Simulation summary

Na2LiSbS4 (No. 121) by r2SCAN meta-GGA → volume 22 Å³ per atom
Re3As7 (Im-3m) by r2SCAN meta-GGA → volume 17 Å³ per atom; vs measured: volume 16.55 Å³/atom (diffraction)